Simulation summary

Compound & Space group & System & Method & Remark & Result & measured \\
\hline
rhombohedral ordered MgS$_{0.5}$Te$_{0.5}$ & R3m & - & MACE-MPA-0 (machine-learned potential) & - & minimum optical phonon frequency ω$_{min}$ at the Γ point (imaginary modes negative) 62.49 1/cm & - \\
hexagonal Ba2 Cl3 Hf2 P3 & P-6m2 & biaxially strained by -4.5% in the (0001) plane, cell otherwise fixed & PBEsol & - & nearest-neighbor distance averaged over all atoms 2.690 angstrom; minimum distance from Hf to its nearest neighbors 2.547 angstrom; d$_{max}$ from Hf to its first coordination shell 2.734 angstrom & - \\
cubic Bi1 Li1 Sn1 & F-43m & - & HSE06 & - & calculated band-gap energy 0.00 eV & - \\
monoclinic Lu1 O8 Sc1 Ta2 & P2 & - & MACE-MPA-0 (machine-learned potential) & - & bulk modulus B$_{0}$ 159 GPa & - \\
51R-SiC & R3m & - & PBE+D3 & - & calculated band-gap energy 1.98 eV & SiC (phase not stated): band gap 3.0 eV (indirect) \\
In3 Sb1 Se6 & - & 2D sheet, fixed Bi$_{3}$SbSe$_{6}$ cell & LDA & doubtful & CBM depth below vacuum 5.49 eV & - \\
hexagonal-diamond Ge & - & biaxially strained by -3% in the (0001) plane & PBE+rVV10L & - & average volume per atom 22.7 Å³ per atom & unstrained Ge (Fd-3m): volume 22.63 Å³/atom (298 K, diffraction) \\
hexagonal Ag1 S3 Se1 Te1 Y3 & P-6 & - & SevenNet-0 (machine-learned potential) & - & formation enthalpy -1.20 eV per atom & - \\
trigonal Al2 N1 P1 & P3m1 & pressure: 10 GPa & PBEsol & - & calculated band-gap energy 0.00 eV & - \\
rock-salt HoAs & - & biaxially strained by +1.5% in the (110) plane & PET-OMat-S (machine-learned potential) & not the ground state & average volume per atom 24.8 Å³ per atom & unstrained HoAs (Fm-3m): volume 24.00 Å³/atom (diffraction) \\
orthorhombic ordered Sc$_{0.5}$Al$_{0.5}$N & Pna2$_{1}$ & - & PET-OMat-S (machine-learned potential) & - & total energy with respect to the P-3m1 structure -15.59 meV per atom & - \\
rhombohedral Mg4 O7 Zn3 & R-3m & uniaxially strained by +1.5% along [1-100] & rigid-ion Morse (force field) & - & ΔE vs. the undeformed cell 1.707 meV per atom; uniaxial tensile stress (negative in compression) 3.879 GPa & - \\
tetragonal Co3 Fe2 Pt3 & P4mm & biaxially strained by +2.4% in the (001) plane & EAM (force field) & - & average volume per atom 12.3 Å³ per atom & - \\
tetragonal Na1 Pb1 & P4/mmm & - & PBEsol & - & average DOS within approximately ±0.2 eV of the Fermi level 0.449 states/eV per atom & - \\
alpha-FeSO$_{4}$ & Cmcm & uniaxially strained by -1.2% along [100] & LDA+U & - & maximum site-projected spin moment 3.799 μ_B & unstrained FeSO4 (CrVO4 type, Cmcm): ordered moment 4.1 μB (for Fe) \\
monoclinic Hf1 Ni1 Si4 Ti2 & Pm & biaxially strained by -3% in the (010) plane, cell otherwise fixed & PBE & - & average DOS within approximately ±0.2 eV of the Fermi level 0.481 states/eV per atom & - \\
O1 Pb1 & - & 2D sheet, +0.5% in-plane biaxial strain & PBE & - & CBM depth below vacuum 1.70 eV & - \\
monoclinic Ni3 Pd1 Si4 & Pm & - & r2SCAN & - & average DOS within approximately ±0.2 eV of the Fermi level 0.296 states/eV per atom & - \\
orthorhombic Co1 Fe3 Ni5 Pt3 & Pmmm & +1.5% [001]/[100] shear strain & PBEsol & - & average DOS within approximately ±0.4 eV of the Fermi level 0.894 states/eV per atom; spin polarization near the Fermi level -49.30 %; maximum site-projected spin moment 2.966 μ_B; ΔE vs. the undeformed cell 1.261 meV per atom; stress in shear 2.233 GPa & - \\
ordered Mo$_{0.25}$W$_{0.75}$S$_{0.5}$Se$_{1.5}$ & - & 2D sheet, +2% in-plane biaxial strain & r²SCAN+rVV10 & - & harmonic mean of the directional hole effective masses 2.386 m_0; ΔE vs. the undeformed cell 11.95 meV per atom; mean normal membrane stress (tension positive) 3.041 N/m & - \\
trigonal Ag3 In1 & P-3m1 & biaxially strained by +2.4% in the (0001) plane & LAK & - & average DOS within approximately ±0.2 eV of the Fermi level 0.299 states/eV per atom; average in-plane stress (tensile positive) 2.138 GPa & - \\
rhombohedral ordered Ga$_{0.8}$Al$_{0.2}$P$_{0.4}$As$_{0.6}$ & R3m & biaxially strained by -1% in the (0001) plane & LDA & - & lattice strain Δd/d$_{0}$ of the (0001) planes 0.490 % & - \\
tetragonal Hf1 Mn1 O6 Sr2 & P4/mmm & - & PBEsol & not the ground state & magnetization M 0.30 μB per atom & - \\
chalcopyrite CuGaSe$_{2}$ & - & pressure: 3 GPa & PBEsol+U & - & average volume per atom 20.7 Å³ per atom & CuGaSe2 (I-42d) at ambient pressure: volume 21.76 Å³/atom (293 K, diffraction) \\